Pd7 Sc1 (I4/mmm, No. 139), (116) facet by DFT (r2SCAN) → workfunction 4.72 eV
TlHo3(AsO4)4 (P-4m2) by r2SCAN+rVV10 (remark: 4f levels left out) → calculated energy gap 2.72 eV
BaIr2In9 (P6/mmm) by DFT (r2SCAN) → average volume per atom 24.9 Å3/atom [measured: volume = 24.16 Å³/atom (293 K, diffraction)]
NaSrSmO3 (Imm2) by DFT (r2SCAN) → average volume per atom 15.5 Å3/atom
calcium-ferrite-type CaGa2O4 by DFT (r2SCAN) → crystallographic density D_x 5.61 g/cm^3, energy relative to competing phases 0 meV atom⁻¹, cohesive energy (E_coh) 5.16 eV per atom
Hf2 Os1 Ta1 (Fm-3m, No. 225), (310) facet by DFT (r2SCAN) → surface formation energy 2.14 J/m2
Ca1 O4 Si1 Sr1 (Pnma, No. 62), (121) facet by DFT (r2SCAN) → surface formation energy 1.04 J/m2
As2 Ir2 Tl1 (I4/mmm, No. 139) by DFT (r2SCAN) → DOS at the Fermi level 0.20 per eV per atom
Ba1 O3 Tc1 (Pm-3m, No. 221) by DFT (r2SCAN) → largest atomic magnetic moment 1.50 μ_B, μ_0M_s 0.00 T, energy gain of the FM state over the most stable alternative spin configuration -412 meV per magnetic atom
zinc-blende BeS (F-43m, No. 216), P substituting for S by the study of a defect (r2SCAN, along one configuration coordinate) → acceptor-related photoluminescence bandwidth (room temperature) 0.49 eV, defect Huang-Rhys factor S 7.8
orthorhombic CuGeO3 (Pmma) by DFT (r2SCAN) → largest atomic magnetic moment 0.69 μ_B, μ_0M_s 0.00 T, energy gain of the FM state over the most stable alternative spin configuration -26 meV per magnetic atom
Ra2N (P63mc) by r2SCAN+rVV10 → crystallographic density D_x 6.77 g/cm^3, energy relative to competing phases -52 meV atom⁻¹, cohesive energy (E_coh) 3.14 eV per atom, DOS at the Fermi level 0.51 per eV per atom
N6 Nb3 Sc1 (C2/m, No. 12) by DFT (r2SCAN) → bulk modulus B_0 171 GPa
WFeGe (F-43m) by hybrid DFT (HSE06) → calculated smallest direct gap 1.79 eV, calculated SOC-corrected band gap 0.81 eV
Ca1 Mg1 S2 (P3m1, No. 156) by r2SCAN+rVV10 → single-particle level of the hole polaron measured from the VBM 0.98 eV, self-trapped hole (STH) binding energy 0.33 eV
Hf1 Tl1 (Cmcm, No. 63), (011) facet by DFT (PBEsol) (remark: perhaps lowered by a distortion) → surface formation energy 0.91 J/m2
Ca1 Cd1 F6 Rb2 (P4/mbm, No. 127) by DFT (r2SCAN) → average volume per atom 17.3 Å3/atom
RbZn3GaS5 (C2/c) by DFT (r2SCAN) → ΔH_f -1.09 eV per atom
Bi2MgTe4 (C2/m) by HSE06 with spin-orbit coupling → calculated energy gap 0.42 eV
HfV4O12 (P21) by hybrid DFT (HSE06) → calculated smallest direct gap 3.75 eV, crystallographic density D_x 2.99 g/cm^3, energy relative to competing phases 23 meV atom⁻¹
Al1 B14 C6 Mg1 N8 Na1 (P3, No. 143) by DFT (r2SCAN) → net magnetization 0.00 μB per atom
Fe1 Ir1 O4 (Cmmm, No. 65) by DFT (r2SCAN) → bulk modulus B_0 216 GPa
Ge1 K1 O2 Te2 Ti4 (P4/mmm, No. 123) by DFT (r2SCAN) → average volume per atom 19.7 Å3/atom
CsRb5Mg5Br2Cl14 (Cmc21) by r2SCAN+rVV10 → ΔH_f -2.26 eV per atom